Computed values

Calculations on BaInGe (P3m1) with r²SCAN yield an electronic density of states near the Fermi level (within about 0.2 eV) of 0.417 states/eV per atom, an average Fermi velocity of 5.707 10⁵ m/s, an orientationally averaged unscreened plasma frequency of 3.386 eV, an in-plane Drude plasma frequency of 3.427 eV, an unscreened plasma frequency along c of 3.304 eV and a (ρλ)_avg over directions of 25.42 10⁻¹⁶ Ω m². Calculations on ZnAl2Te4 (zinc aluminum telluride) (P-42m) with r²SCAN yield an a of 5.945 Å, a unit cell dimension c of 6.100 Å, a theoretical density of 4.850 g cm⁻³ and an average nearest-neighbour interatomic distance of 2.647 Å. When ZnAl2Te4 (chalcopyrite type, I-4) is measured, the density is 4.91 g/cm³ (experimental density). With GGA-PBEsol, we obtain for Ga2AlAsP4 (Amm2) a cell volume per atom of 20.7 A^3/atom. With DFT-LDA, we obtain for ZrSH2 (R3m) a theoretical VBM–CBM gap of 0.00 eV. Calculations on Sb2S2Se (R-3m) (-0.75% biaxial strain in the (0001) plane) with rVV10 yield an avg. in-plane stress (+ = tension) of -0.717 GPa. Calculations on HfTaTi2N4 (hafnium tantalum titanium nitride) (Pmm2) with HSE yield a cell volume per atom of 10.2 A^3/atom. Calculations on TiPdP (titanium palladium phosphide) (P-62m) with HSE yield a ΔEf of -1.06 eV/atom. With r²SCAN, we obtain for the Mg-Y-Pd-Ag compound MgYPdAg (F-43m) a c44 of 15.68 GPa, an isotropic Poisson ratio (VRH) of 0.400, an aggregate compressional wave velocity VP of 3.961 km/s, a S-wave velocity of the polycrystalline material of 1.616 km/s and a ΘD (elastic) of 200.7 K. Calculations on FeC2 (iron dicarbide) (Immm) with GGA-PBEsol yield an electronic density of states near the Fermi level (within about 0.4 eV) of 0.406 states/eV per atom and a Γ-point frequency of the computational cell's topmost phonon branch of 1383 cm-1. With r2SCAN+SOC, we obtain for CsScS2 (cesium scandium sulfide) (C2/c) a harmonic average of the effective mass of holes over crystal directions of 1.623 mₑ. With HSE, we obtain for Ba3Ti2S6 (barium titanium sulfide) (I4/mmm) a net magnetic moment μ of 0.17 μ_B/atom. With GGA-PBEsol, we obtain for SnPbHgO2Cl2 (Cm) a ΔEf of -1.02 eV/atom. Calculations on the Ir-Tl compound Ir5Tl (Cmmm) (on the lattice of Pt5Tl) with HISS yield a theoretical VBM–CBM gap of 0.00 eV. With r²SCAN, we obtain for delafossite silver indium oxide (R-3m) a cell volume per atom of 14.8 A^3/atom. Measurements on AgInO2 (R-3m) find a volume of 14.63 Å³/atom (diffraction). Calculations on K2NaSbO4 (I-4) with r2SCAN+D3(BJ) yield a lowest zone-center optical phonon frequency (negative if imaginary) of 52.87 cm-1, an orientationally averaged electronic relative permittivity εr,∞ of 2.644, a n_avg (long-wavelength limit, mean over directions) of 1.626 and an extraordinary minus ordinary refractive index of -0.008. Calculations on ordered AgCd0.5Zn1.5AlS4 (P1) with r²SCAN yield an orientationally averaged electronic relative permittivity εr,∞ of 5.334 and a n_avg (long-wavelength limit, mean over directions) of 2.310.